Computed values

crystal, space group, theory, cell volume per atom [Å3/atom], measured
tetragonal CaPd2SnSb, "P4/nmm, #129", r2SCAN meta-GGA, 22.2, -
tetragonal Fe3Rh4In, "P4/mmm, #123", r2SCAN meta-GGA, 14.2, -
LiMg4Fe2H13, P63/mmc, r2SCAN meta-GGA, 7.8, -
trigonal NiAuGe2, "P-3m1, #164", r2SCAN meta-GGA, 16.2, -
MoNi, Cmcm, r2SCAN meta-GGA, 12.9, -
tetragonal Zr3Ru2Pt, "P4/mmm, #123", r2SCAN meta-GGA, 17.8, -
Sr3Mn2Sn7, Cmmm, r2SCAN meta-GGA, 27.9, -
orthorhombic CaMg14Ga, "Amm2, #38", r2SCAN meta-GGA, 23.0, -
monoclinic K2TlUBr8, "P2/m, #10", r2SCAN+U, 39.3, -
Ni3Ga2Te2, R-3m, r2SCAN meta-GGA, 20.3, -
LiTlFe2Br8, C2/m, r2SCAN+U+rVV10, 31.4, -
hexagonal Y2CSe, "P63/mmc, #194", r2SCAN meta-GGA, 20.3, -
orthorhombic Y(NH3)(BH4)3, "Cmc21, #36", r2SCAN+rVV10, 8.6, -
orthorhombic Pd5Cu, "Cmmm, #65", r2SCAN meta-GGA, 14.4, -
Ho2Si2O7, Pnma, r2SCAN meta-GGA, 12.5, Ho2Si2O7 (P-1): volume = 11.91 Å³/atom (diffraction)
monoclinic Na4ScNp3N8, "C2/m, #12", r2SCAN meta-GGA, 14.0, -
CoMn2Ti2S8, C2/m, r2SCAN meta-GGA, 17.6, -
monoclinic C13H11N3O5, "P21, #4", r2SCAN+rVV10, 9.4, -
orthorhombic LaYPtZn, "Amm2, #38", r2SCAN meta-GGA, 24.5, -
hexagonal LaNbB4, "P6/mmm, #191", r2SCAN meta-GGA, 11.2, -
tetragonal FeCo2PdN, "P4/mmm, #123", r2SCAN meta-GGA, 11.0, -
trigonal ordered Sr0.5Ca0.5GaAl, "P-3m1, #164", r2SCAN meta-GGA, 25.1, -
rhombohedral CaSc2HfS6, "R3, #146", r2SCAN meta-GGA, 22.3, -
monoclinic Sc2Mn4Cu3C3, "C2/c, #15", r2SCAN meta-GGA, 11.7, -